Task: estimate the r2SCAN meta-GGA result for V2Mo2C3 (I4/mmm, tetragonal).
Answer: volume per atom 10.6 Å³/atom

Task: estimate the r2SCAN+rVV10 result for Sr2RuC18H18Br4Cl2 (P-1).
Answer: volume per atom 11.9 Å³/atom

Q: What does HSE06 hybrid DFT give for SiTe2O8 (C2, monoclinic)?
A: The volume per atom is 12.4 Å³/atom.

Q: What does r2SCAN+D4 give for tetragonal zircon BiVO4 (I4_1/amd, tetragonal)?
A: The volume per atom is 14.2 Å³/atom.
As measured, it has a volume of 14.63 Å³/atom (diffraction).

Q: What does r2SCAN meta-GGA give for TaCoSi (F-43m)?
A: The volume per atom is 14.6 Å³/atom.

Q: What does r2SCAN meta-GGA give for Ba2ReH7 (Fmm2, orthorhombic)?
A: The volume per atom is 14.4 Å³/atom.

Task: estimate the r2SCAN meta-GGA result for Ti3AlN (Pm-3m, cubic).
Answer: volume per atom 13.9 Å³/atom

Task: estimate the r2SCAN meta-GGA result for Mg2Fe3GeSi2N8 (P-4, tetragonal).
Answer: volume per atom 10.9 Å³/atom

Task: estimate the r2SCAN meta-GGA result for LaGaN2 (Pbca).
Answer: volume per atom 15.6 Å³/atom

Q: What does r2SCAN+rVV10 give for Mg2SnO4 (Cmmm, orthorhombic)?
A: The volume per atom is 11.4 Å³/atom.

Task: estimate the HSE06 hybrid DFT result for Ag2AuRhS4 (P2/m, monoclinic).
Answer: volume per atom 20.1 Å³/atom

Q: What does r2SCAN+rVV10 give for Sn7Te3S10Cl8 (P1, triclinic)?
A: The volume per atom is 28.6 Å³/atom.

Task: estimate the r2SCAN meta-GGA result for ordered Hf0.25Zr0.75N (Pm-3m, cubic).
Answer: volume per atom 11.9 Å³/atom

Q: What does r2SCAN meta-GGA give for Ba4Pt11In (R-3m)?
A: The volume per atom is 25.0 Å³/atom.

Q: What does r2SCAN meta-GGA give for PbPt3O6 (Cmmm, orthorhombic)?
A: The volume per atom is 12.5 Å³/atom.

Q: What does r2SCAN+rVV10 give for CaY4BiSe4 (I4/m, tetragonal)?
A: The volume per atom is 25.4 Å³/atom.